DFT results

vdW-DF2 run on half-Heusler HfNiSn (F-43m) finished: aggregate shear modulus = 62.4 GPa, isotropic Young's modulus = 156 GPa, polycrystalline Poisson's ratio ν = 0.253, C11 = 191 GPa, C12 = 62.8 GPa, C13 = 62.8 GPa; vs measured: shear modulus = 65.9 GPa (half-Heusler, isotropic polycrystal, printed as c44, RUS), Young's modulus = 161.1 GPa (half-Heusler, polycrystal, RUS), Poisson's ratio = 0.223 (half-Heusler, polycrystal, RUS)
MS2 run on Al4BaSe7 (No. 7) finished: cell length a = 7.679 Å, cell length b = 6.547 Å, unit-cell parameter c = 14.855 Å, unit-cell angle β = 120.90 °
r²SCAN run on Hg7InS6Cl5 (P-1) finished: computed band gap = 1.88 eV; vs measured: Hg7InS6Cl5 (triclinic): band gap = 2.54 eV
PBE+D3 run on θ-Al13Fe4 finished: longitudinal sound velocity = 7.78 km s⁻¹, transverse speed of sound = 4.56 km s⁻¹, Θ_D = 624 K
revPBE+D3 run on Y-124 (Ba2Cu4O8Y) finished: formation energy from the elements = -1.59 eV per atom
vdW-DF-cx run on YAg (Pm-3m) finished: cell length a = 3.588 Å; vs measured: a = 3.62 Å (CsCl type, 298 K)
HSEsol run on Bi3(TeO6)(BO3) (P63) finished: average volume per atom = 13.7 Å³/atom; vs measured: volume = 13.97 Å³/atom (293 K, diffraction)
rev-vdW-DF2 run on Ca2Fe2O5 (No. 62) finished: bulk modulus K = 127 GPa